Crystal	Space group	Method	Remark	Enthalpy of formation [eV atom⁻¹]	observed
HfTi2Nb2N5	R3m	LDA	doubtful: it includes the strain energy of another functional's geometry	-1.86	-
β-LiAl	Fd-3m	LDA	-	-0.21	formation enthalpy -48.6 kJ/mol (experimental value quoted from Barin's thermochemical tables)